Computed values

According to SevenNet-l3i5 (machine-learned potential), FePt5 (space group P-3m1) (remark: without LO-TO splitting) has a top zone-centre optical mode of 248 cm-1.
According to GFN1-xTB (tight binding), alpha-Si3N4 (-1% (10-10) biaxial strain) has a calculated band gap of 4.70 eV. Measurements on unstrained Si3N4 (P31c) find an optical gap of 5.6 eV (powder, diffuse reflectance edge).
At the GGA-PBEsol level, HgZnSe2 (space group P3m1) (lattice fixed to that of HgZnS2) shows a frequency of the lowest Γ-point optical mode (negative values denote imaginary frequencies) of -25.41 cm-1.
At the PBE+D3(BJ) level, MoReS3Se (space group P3m1) shows an enthalpy of formation of -0.60 eV/atom.
At the GGA-PBEsol level, WMoO6 (space group Pmma) (Pmma order with 67% unlike pairs) shows an enthalpy of formation of -2.10 eV/atom.
According to MACE-MPA-0 (machine-learned potential), MgZnSe2 (space group Cm) (remark: without LO-TO splitting) has a top zone-centre optical mode of 264 cm-1.
At the LDA level, Li4BaMgSi2 (space group Pmm2) (-3.6% biaxial strain in the (100) plane, other dimensions held) shows an E_strain of 14.14 meV atom⁻¹ and an average in-plane stress (σxx + σyy)/2 (tensile > 0) of -3.465 GPa.
At the MACE-MPA-0 (machine-learned potential) level, CaCd2P2 (space group P-3m1) (+0.8% [11-20] uniaxial strain) shows an E_strain of 0.371 meV atom⁻¹ and a σ_uniaxial (tensile > 0) of 0.644 GPa.
According to PET-OMat-S (machine-learned potential), ceria (CeO2) (+4.5% [111] uniaxial strain) has an E_strain of 10.16 meV atom⁻¹ and a σ_uniaxial (tensile > 0) of 5.088 GPa.
At the GGA-PBEsol level, NbMoSe2S2 (space group P3m1) shows a calculated band gap of 0.00 eV.
According to r²SCAN, MnSe (space group P63/mmc) (at 8 GPa) (remark: not the ground state) has a calculated band gap of 0.00 eV. Experiment gives MnSe (NaCl type, Fm-3m) at ambient pressure a band gap of 2.5 eV.
According to GGA-PBEsol, CuBeN (space group P21/c) has a directionally averaged hole effective mass (harmonic mean) of 1.273 m_e, a Hill shear modulus of 45.99 GPa, an E_Hill of 124.7 GPa, a νH of 0.356 and an isotropic aggregate VP of 6.533 km s⁻¹.
According to GGA-PBE, Pb2Ga2Te5 (space group Cm) has an electronic DOS in a window of about ±0.2 eV centered on the Fermi energy of 0.165 states/eV per atom.
At the GGA-PBE level, TiGe2 (space group Immm) shows a ρ of 6.536 g/cm³, a mean nearest-neighbour distance of 2.766 Å, an a-axis length of 3.128 Å, a b lattice parameter of 3.554 Å, a length of lattice vector c of 8.827 Å and a mean bond length between the Ge site and its 12 nearest neighbours of 2.874 Å. Experiment gives TiGe2 (TiSi2 type, Fddd) a density of 6.69 g/cm³ (X-ray).
According to GGA-PBE, CuCr2S4 (space group P2/m) has an enthalpy of formation of -0.55 eV/atom.
At the WC level, ScLuIn2O6 (space group P-3m1) (remark: doubtful) shows a directionally averaged hole effective mass (harmonic mean) of 1.186 m_e.
At the GGA-PBEsol level, cubic perovskite SrTaO3 (space group Pm-3m) shows a frequency of the lowest Γ-point optical mode (negative values denote imaginary frequencies) of 84.13 cm-1.
At the GGA-PBE level, Sc3BAlN5 (space group Cm) shows a directionally averaged hole effective mass (harmonic mean) of 0.627 m_e.
According to GGA-PBE, Ga3Al2As5 (space group R3m) has a mean atomic volume of 23.7 Å³/atom.
According to GGA-PBEsol, Cd2SeTe (space group R3m) (+1.5% biaxial strain in the (0001) plane) has a mean atomic volume of 31.7 Å³/atom.
At the LDA level, In3Ga2AlN6 (space group Cm) (+1% [001] uniaxial strain, lateral dimensions fixed) shows a directionally averaged hole effective mass (harmonic mean) of 0.248 m_e.
At the MACE-MPA-0 (machine-learned potential) level, C7Sn (space group Cm) shows an enthalpy of formation of 0.61 eV/atom.
According to GGA-PBEsol, FePdAgIn (space group F-43m) (P = 8 GPa) has a magnetic moment of 0.77 μB/atom.
According to GGA-PBE, HfCo6Ge6 (space group P6/mmm) (-1% uniaxial strain along [11-20]) has an electronic DOS in a window of about ±0.4 eV centered on the Fermi energy of 0.673 states/eV per atom.